DFT results

r²SCAN predicts that a neutral Al vacancy in Mo5CuAl2 (P-4m2) (32-atom cell) has a density of states N(E) averaged over approximately EF ± 0.4 eV of 0.619 states/eV per atom.
rigid-ion Morse (force field) predicts that Ruddlesden-Popper Sr2TiO4 (I4/mmm) has an average volume per atom of 13.8 Å3/atom. When it is measured, the volume is 13.58 Å³/atom (diffraction).
r2SCAN+SOC gives Y₂PtAg (P4/mmm) an average volume per atom of 22.4 Å3/atom.
r²SCAN predicts that a (110)-oriented surface of ZrPtCuAl (F-43m) (4.5-Å-thick slab) has an average nearest-neighbor distance of 2.555 angstrom, a film thickness measured between the outermost atomic centers of 2.561 angstrom and a min. internuclear distance of 2.514 angstrom.
r²SCAN predicts that the (11-20) surface of LaPtAs (P-6m2) (4.3 Å film) has a work function φ of 3.57 eV.
r2SCAN+D3(BJ) gives a substitutional ruthenium impurity (RuGe) in diamond-cubic Ge (Fd-3m) (site fraction 1/54) an energy of substitution of 1.26 eV.
HSE predicts that the (001) surface of InTaO4 (C2/m) (6.6 Å film) has a theoretical band gap of 3.63 eV.
HSE predicts that Cr₄GeSe₈ (F-43m) has a density of states N(E) averaged over approximately EF ± 0.4 eV of 0.185 states/eV per atom, a spin polarization near the Fermi level of 59.73 % and a maximum site-projected spin moment of 3.135 Bohr magnetons.
GGA-PBEsol gives substitutional aluminum on the silicon site (AlSi) (site 2 of 2) in CaSi₃ (I4/mmm) (site fraction 1/48) an energy of substitution of 0.02 eV.
r²SCAN gives a neutral tin vacancy defect (VSn) (site 2 of 3) in SrNb₆Sn₆ (P6/mmm) (26-site supercell) a density of states N(E) averaged over approximately EF ± 0.4 eV of 0.635 states/eV per atom.
mBJ predicts that neutral hydrogen at an interstitial site (Hᵢ) in CaIrO3-type NaZnF₃ (30-site supercell) has a maximum site-projected spin moment of 0.331 Bohr magnetons.
HSE gives substitutional scandium on the titanium site (ScTi) in pyrochlore Gd₂Ti₂O₇ (site fraction 1/8) (remark: doubtful: the k-mesh, or the interpolation on it, may be too coarse) a theoretical maximum bandgap in the neighbourhood of the Fermi energy of 4.138 eV and a theoretical highest occupied to lowest unoccupied eigenvalue gap of 0.000 eV. In the lab, undoped Gd2Ti2O7 (cubic pyrochlore, Fd-3m) shows a band gap of 3.5 eV.
r²SCAN gives a (100)-oriented surface of Mn₄Co₃Ni (I4/mmm) (4.0-Å-thick slab) an average nearest-neighbor distance of 2.433 angstrom, a film thickness measured between the outermost atomic centers of 2.163 angstrom and a min. internuclear distance of 2.396 angstrom.
vdW-DF gives neutral oxygen at an interstitial site (Oᵢ) in Rb₃BiF₆ (R3) (30-site supercell, all Δμ = 0 relative to the elemental phases) (remark: doubtful: it includes the strain energy of another functional's geometry) a defect formation enthalpy ΔHf of 2.13 eV.
r2SCAN+rVV10 gives substitutional zinc on the silicon site (ZnSi) in SiS₂ (P2₁/c) (site fraction 1/12) (remark: doubtful: it includes the strain energy of another functional's geometry) an energy of substitution of 3.14 eV.
HSE gives a (100)-oriented surface of TiGeO₄ (I-4m2) (5.6-Å-thick slab) a theoretical direct band gap of 4.171 eV.